Formula & Symmetry & System & Functional & Remark & Result & lab value \\
\hline
cubic Laves phase Be₂Ta & - & under 12 GPa & GGA-PBE & - & electronic density of states near the Fermi level (within about 0.2 eV) 0.626 states/eV per atom & - \\
NbCrP₈ & C2 & - & AM05 & - & cell volume per atom 15.8 Å^3/atom & - \\
scheelite-type NaLaW₂O₈ & I-4 & +3% [001] uniaxial strain & GGA-PBE & - & mean ε_trans -0.646 % & - \\
GaTaS₂Se₂ & P2/m & - & PBE+D3(BJ) & - & electronic density of states near the Fermi level (within about 0.2 eV) 0.196 states/eV per atom & - \\
2H-WTe₂ & - & - & optB88-vdW & - & elastic stiffness c33 41.91 GPa; elastic stiffness c44 11.86 GPa; ν (Hill average) 0.235 & - \\
TiTa2NbCo8 & P3m1 & - & vdW-DF-C09 & - & electronic density of states near the Fermi level (within about 0.4 eV) 1.435 states/eV per atom; spin polarization near EF -2.49 %; largest single-site spin moment (m_max) 0.175 μ_B & - \\
LuScTa₂O₈ & P2 & -0.8% (001) biaxial strain & GGA-PBE & - & maximum first-shell bond length around oxygen 2.259 Å; out-of-plane strain ε⊥ for the (001) orientation 0.654 % & - \\
Ge₅Si₂C₃ & R3m & - & PBE+D3(BJ) & doubtful: it includes the strain energy of another functional's geometry & ΔEf 0.51 eV per atom & - \\
TiSi₅C₆ & P3m1 & - & GGA-PBEsol & - & unit-cell edge length a 3.116 Å; c lattice constant 15.37 Å; density ρ 3.347 g/cm^3; nearest-neighbor distance averaged over all atoms 1.897 Å & - \\
Li3Hg & Fm-3m & +0.8% biaxial strain in the (110) plane & GGA-PBEsol & - & cell volume per atom 17.2 Å^3/atom & unstrained Li3Hg (Fm-3m): volume = 17.65 Å³/atom (diffraction) \\
β-quartz SiO₂ & - & -1.5% (0001) biaxial strain & BKS (force field) & - & energy difference ΔE with respect to the unstrained lattice 3.068 meV/atom; mean in-plane stress (negative in compression) -2.370 GPa & - \\
Sr₃MnGaO₆ & C2/c & - & PBE+U & - & cell volume per atom 13.9 Å^3/atom & - \\
Ga3Al5As8 & P3m1 & P3m1 order with 12% unlike pairs & r2SCAN meta-GGA & - & ΔEf -0.56 eV per atom & - \\
BaPdF₄ & I4/mcm & - & GGA-PBE & - & me* 1.85 mₑ & - \\
WTaS₄ & Pm & constrained to the WReS₄ lattice & PBE+D3(BJ) & - & calculated energy gap 0.00 eV & - \\
BaS & Fm-3m & on the lattice of PbS & GGA-PBEsol & - & calculated direct gap Eg,dir 1.475 eV & unstrained BaS (phase not stated): smallest direct gap = 3.94 eV (2 K, at X) \\